Simulation summary

At the BEEF-vdW level, C10H6Br2N4 in P-1, triclinic shows a volume of 13.7 A^3/atom.
At the r2SCAN level, ScSbS in P4/nmm (+1.5% uniaxial strain along [001]) shows a volume of 22.1 A^3/atom.
According to HSE12s, hexagonal TeZn in P63mc, hexagonal (+1% [11-20] uniaxial strain) has a computed band gap of 2.28 eV. As measured, TeZn (P63mc) has a band gap of 2.3 eV (nanostructure, micro-photoluminescence of single nanowires at room temperature).
According to HSE06, Mg3Pd4Ga2 in P-3m1 (-1.2% biaxial strain in the (0001) plane) has a near-Fermi-level density of states (DOS, window half-width ≈ 0.2 eV) of 0.296 states/eV per atom and a half-trace of the in-plane stress tensor (compression negative) of -2.991 GPa.
At the TM level, PbGeAs2 in I-42d (at 1 GPa) (remark: doubtful: it relaxed to a cell whose proportions differ from the given one's by over 8%) shows a computed band gap of 0.00 eV.
According to LDA, Pt6InAl in P4/mmm (remark: doubtful: it includes the strain energy of another functional's geometry) has a formation energy from the elements of -0.53 eV atom⁻¹.
According to r2SCAN, NbSiV2 in Ama2, orthorhombic has a unit-cell edge length a of 4.881 Å, a unit cell dimension b of 6.807 Å, a lattice parameter c of 6.793 Å, a ρ of 6.560 g/cm³ and an average nearest-neighbour interatomic distance of 2.444 Å.
According to HSE06, CdO4Zn3 in P-4m2, tetragonal ((001) plane strained biaxially by -2.25%) has a volume of 12.9 A^3/atom.
According to HISS, C5GeSi4Sn2 in Pmm2, orthorhombic (at 5 gigapascals) has a volume of 12.9 A^3/atom.
According to r2SCAN, Ge2HfRu4Si2Zr2 in Immm, orthorhombic has a volume of 15.9 A^3/atom.
According to r2SCAN, CrPt5 in P4/mmm, tetragonal has a formation energy from the elements of -0.14 eV atom⁻¹.
At the r2SCAN level, D03 Mn3Si shows a net magnetic moment μ of 1.77 μB/atom.
According to HSE06+D3, C6H2Cl2O4 in P21/c (-1% biaxial strain in the (001) plane) has a longest C–neighbour distance in the first coordination sphere of 1.503 Å and a relative change in the (001) interplanar spacing of 1.356 %.
At the r²SCAN+D3(BJ) level, PtS6Sn2 in P-3m1, trigonal shows a computed band gap of 1.11 eV.
According to HISS, BeGePSb in Cc has a volume of 20.7 A^3/atom.
At the SevenNet-l3i5 (machine-learned potential) level, C2Hf3O2Ti in P-3m1, trigonal shows a formation energy from the elements of -1.73 eV atom⁻¹.
According to HSE03, AsP3Sb4Sc8 in I4/mmm, tetragonal has a near-Fermi-level density of states (DOS, window half-width ≈ 0.4 eV) of 0.111 states/eV per atom.
According to MEAM (force field), Mn5Ni in Amm2, orthorhombic (+1% [010] uniaxial strain) has a volume of 12.3 A^3/atom.
At the PET-OMAD-S (machine-learned potential) level, BaMnNiP2 in I-4m2, tetragonal shows a volume of 17.7 A^3/atom.
At the PET-MAD-S 1.6 (machine-learned potential) level, TaRh6Au2 in Immm shows a volume of 14.9 A^3/atom.
According to HISS, C10H8N2S in P-1, triclinic has a computed band gap of 4.44 eV.
According to r2SCAN, CdPb2SeSn3Te5 in Cm, monoclinic has a ρ of 6.871 g/cm³, an average nearest-neighbour interatomic distance of 3.004 Å, a unit-cell edge length a of 19.81 Å, a unit cell dimension b of 4.457 Å, a lattice parameter c of 8.949 Å and a β (conventional cell) of 101.9 °.
According to HSE06, MgNiO2 in Pmmm, orthorhombic has a net magnetic moment μ of 0.00 μB/atom.
According to r2SCAN, α-P2Zn3 (+2.4% [001] uniaxial strain) has a volume of 18.4 A^3/atom. As measured, unstrained P2Zn3 (P42/nmc) has a volume of 18.59 Å³/atom (diffraction).
At the PBEsol level, Ga2Ge2NY2 in I4/mmm, tetragonal shows a volume of 18.4 A^3/atom.
According to MACE-MPA-0 (machine-learned potential), Ca2RuCu3O6 in C2/m has a formation energy from the elements of -1.61 eV atom⁻¹.
At the PET-MAD-S 1.6+D3(BJ) (machine-learned potential) level, Al2Br3FH2 in P3m1, trigonal shows a lowest Γ-point phonon frequency excluding acoustic modes (imaginary reported as negative) of -212.7 1/cm.
According to TM, SiTiZr in I4/mmm, tetragonal has a volume of 17.3 A^3/atom.
At the LDA level, Ti4AlSnC2 in P-6m2 (on the lattice of Ti4AlGeC2) shows a near-Fermi-level density of states (DOS, window half-width ≈ 0.2 eV) of 0.314 states/eV per atom.
According to HSE06, Cu2Se2TeTi in Imm2, orthorhombic ((001) plane strained biaxially by +3%) has a unit-cell edge length a of 4.224 Å, a unit cell dimension b of 12.16 Å, a lattice parameter c of 5.652 Å, a ρ of 5.269 g/cm³, an average nearest-neighbour interatomic distance of 2.443 Å and a shortest Cu–neighbor distance in the first coordination shell of 2.454 Å.
At the PBEsol level, B2LaTi2 in I4/mmm, tetragonal shows a formation energy from the elements of -0.11 eV atom⁻¹.
According to PBEsol, Fe5Sn2Si in Cmmm (+3% uniaxial strain along [010], other dimensions held) (remark: not the ground state) has a computed band gap of 0.00 eV.